With HSE06, we obtain for Ag2CaSiS4 [Pmn21, orthorhombic] (+3% biaxial strain parallel to (001), zero out-of-plane strain) a strong optical absorption onset E_onset at 10 μm⁻¹ of 4.109 eV, a reflectivity R(λ = 589 nm) of 15.66 %, a real part of the complex refractive index at 589 nm of 2.310, a k at 589 nm of 0.000, a real part of the complex refractive index at 193 nm of 2.272 and a k at 193 nm of 1.270.

Calculations on CePtPO [P4/nmm, tetragonal] with PBEsol yield a volume per atom of 15.7 Å³/atom.

With HSE06+D3, we obtain for skippenite (Bi2Se2Te) [R-3m, rhombohedral] (uniaxial [0001] strain of +3.6%, laterally clamped) a calculated lowest direct band-gap energy E_dir of 1.592 eV, a median optical excitation energy of 3.098 eV, an energy relative to the unstrained structure of 2.686 meV/atom and a stress along the uniaxial loading direction (positive for tension) of 0.582 GPa. Experiment gives unstrained Bi2Se2Te (alloy, R-3m) a band gap of 0.25 eV (ARPES at 10-80 K).

With r2SCAN-L, we obtain for Sc4RhCu2In [R-3m, rhombohedral] (sheared by +4.5% between the [0001] and [1-100] axes) a near-Fermi-level density of states (DOS, window half-width ≈ 0.2 eV) of 0.660 states/eV per atom.